DFT results

With r²SCAN, we obtain for hexagonal hafnium platinum germanide (HfPtGe) (P-62m, hexagonal) a mean density of states in a window of roughly ±0.2 eV centred on E_F of 0.320 states/eV per atom and an energy difference ΔE with respect to the Pnma phase of 46.86 meV atom⁻¹.
With GGA-PBEsol, we obtain for rhombohedral LAO (remark: doubtful) a reciprocal of the direction-averaged inverse hole effective mass of 1.604 m_e.
With r²SCAN, we obtain for tetragonal V-Ni compound V8Ni (I4/mmm, tetragonal) an average volume per atom of 12.9 Å3/atom.
Calculations on hexagonal tungsten titanium selenide (W3TiSe8) (P-6m2, hexagonal) with r2SCAN+D3(BJ) yield a density ρ of 8.168 g/cm^3, a mean distance to the closest neighbouring atom of 2.535 Å, an a of 3.339 Å, a unit-cell parameter c of 25.93 Å and a mean Ti-site bond distance (CN = 6) of 2.528 Å.
Calculations on rhombohedral AlGa3N3P (R3m, rhombohedral) (under biaxial strain of -1.5% in the (0001) plane) with r²SCAN yield an average volume per atom of 12.9 Å3/atom.
With r²SCAN, we obtain for tetragonal vanadium tungsten carbide (V3WC4) (P4/mmm, tetragonal) a formation energy from the elements of -0.40 eV per atom.
With GGA-PBEsol, we obtain for orthorhombic Co-Ag-Cu compound Co4AgCu (Amm2, orthorhombic) a formation energy from the elements of 0.27 eV per atom.
Calculations on PtN2O2 (R-3m) (+1.2% uniaxial strain along [1-100]) with DFT-LDA yield a computed energy band gap of 1.44 eV.
With r2SCAN+SOC, we obtain for ScCuAl4Ge2 (R-3m) (+3.6% shear strain between [0001] and [11-20]) a computed energy band gap of 0.00 eV.
Calculations on Hg3Sn2Se5 (I4/mmm) with r²SCAN yield a mean density of states in a window of roughly ±0.2 eV centred on E_F of 0.262 states/eV per atom.
With GFN1-xTB (tight binding), we obtain for trigonal Al5AsGaP5 (P3m1, trigonal) (under biaxial strain of -3.6% in the (0001) plane) an average volume per atom of 20.5 Å3/atom.
Calculations on orthorhombic copper manganese iodide (Cu2MnI4) (Fmm2, orthorhombic) (using the Cu2CoI4 cell parameters) with HSE yield a computed energy band gap of 3.31 eV.
Calculations on thortveitite-type copper pyroarsenate with r²SCAN yield an a of 7.175 Å, a b lattice parameter of 8.254 Å, a unit-cell parameter c of 4.907 Å, a density ρ of 4.760 g/cm^3, a mean distance to the closest neighbouring atom of 1.729 Å and a conventional unit-cell parameter β of 111.0 °. In experiments on Cu2As2O7 (monoclinic), the density is 4.67 g/cm³.
With DD-RSH-CAM, we obtain for monoclinic C3H4I2O2 (P2_1/c, monoclinic) a computed minimum direct band gap of 5.713 eV.
With HSE, we obtain for cubic BrLi6O5P (F-43m, cubic) (under biaxial strain of +0.5% in the (001) plane) an effective mass of electrons of 0.54 m_e.
Calculations on 3C-silicon carbide (F-43m, cubic) with DFT-LDA yield an average volume per atom of 10.2 Å3/atom. In the lab, it shows a volume of 10.35 Å³/atom (diffraction).